Computed values

Li2MoO4 (I-42d) by r²SCAN+U -> theoretical direct gap E_g^dir 4.61 eV
LaLu3Cr6O24 (lanthanum lutetium chromium oxide) (P-1) by DFT-HSE06 -> theoretical direct gap E_g^dir 3.97 eV
Ba2Fe2OSe2F2 (I4/mmm) by DFT-HSE06 -> theoretical direct gap E_g^dir 3.17 eV
ordered Ga0.5Al0.5Te (P-6m2) by DFT-HSE06 -> theoretical direct gap E_g^dir 1.58 eV, theoretical fundamental gap including spin–orbit effects 0.90 eV
K2SrO2 (potassium strontium oxide) (P-3m1) by DFT-HSE06 -> theoretical direct gap E_g^dir 3.49 eV
Bi4W2TeO15 (C2/c) by r²SCANh -> theoretical direct gap E_g^dir 3.24 eV, density 8.94 g/cm³, energy above the convex hull of competing phases 3 meV atom⁻¹
Sr3Ti2O7 (strontium titanium oxide) (P4/mmm) by DFT-HSE06 -> theoretical direct gap E_g^dir 3.63 eV, theoretical fundamental gap including spin–orbit effects 3.27 eV; vs experiment: Sr3Ti2O7 (I4/mmm): band gap 3.14 eV (powder, UV-visible diffuse reflectance)
Sr2ScNbO6 (strontium scandium niobium oxide) (P2_1/c) by DFT-HSE06 -> theoretical direct gap E_g^dir 4.61 eV
ordered MgTe0.25Se0.75 (Pmn2_1) by DFT-HSE06 -> theoretical direct gap E_g^dir 2.61 eV, theoretical fundamental gap including spin–orbit effects 2.52 eV
SiI2 (Pnma) by DFT-HSE06 -> theoretical direct gap E_g^dir 1.82 eV
rock-salt BaSe (Fm-3m) by DFT-HSE06 -> theoretical direct gap E_g^dir 3.07 eV, density 4.91 g/cm³, energy above the convex hull of competing phases -325 meV atom⁻¹; vs experiment: smallest direct gap 3.66 eV (NaCl type, single crystal, 2 K, direct gap at X point), density 5.02 g/cm³ (cubic, 298 K)
AlMo3Si2ON8H3 (Cm) by r²SCAN+D4 -> theoretical direct gap E_g^dir 1.37 eV
NbTe2I2 (P-1) by r²SCAN+rVV10 -> theoretical direct gap E_g^dir 0.67 eV
Ag2CdSiS4 (P2_1) by DFT-HSE06 -> theoretical direct gap E_g^dir 2.34 eV, theoretical fundamental gap including spin–orbit effects 2.33 eV; vs experiment: Ag2CdSiS4 (Pmn21): band gap 2.56 eV (powder, diffuse reflectance)
Li2ZnGaAlS5 (C2) by DFT-HSE06 -> theoretical direct gap E_g^dir 4.24 eV
Ru3BiSb5 (ruthenium bismuth antimonide) (Pc) by DFT-HSE06 -> theoretical direct gap E_g^dir 0.71 eV
CaBiCoSc2I4 (R3m) by DFT-HSE06 -> theoretical direct gap E_g^dir 1.47 eV, theoretical fundamental gap including spin–orbit effects 1.08 eV
columbite CaNb2O6 by DFT-HSE06 -> theoretical direct gap E_g^dir 5.42 eV, theoretical fundamental gap including spin–orbit effects 5.33 eV
LaYSiPoO4 (Pbcm) by DFT-HSE06 -> theoretical direct gap E_g^dir 2.39 eV
Rb2Sn2O3 (rubidium tin oxide) (R-3m) by DFT-HSE06 -> theoretical direct gap E_g^dir 1.79 eV, theoretical fundamental gap including spin–orbit effects 1.69 eV, density 4.57 g/cm³, energy above the convex hull of competing phases -57 meV atom⁻¹
ZnZrSe3 (P-3m1) by DFT-HSE06 -> theoretical direct gap E_g^dir 1.77 eV, theoretical fundamental gap including spin–orbit effects 1.16 eV
BiCuF8 (bismuth copper fluoride) (P2_1/c) by HSE06+D3 -> theoretical direct gap E_g^dir 3.56 eV, theoretical fundamental gap including spin–orbit effects 3.55 eV, density 5.13 g/cm³, energy above the convex hull of competing phases 13 meV atom⁻¹
CuAlP2Se6 (R3) by DFT-HSE06 -> theoretical direct gap E_g^dir 2.31 eV, theoretical fundamental gap including spin–orbit effects 2.19 eV
Y2Te3 (yttrium telluride) (Fddd) by DFT-HSE06 -> theoretical direct gap E_g^dir 1.17 eV, theoretical fundamental gap including spin–orbit effects 0.85 eV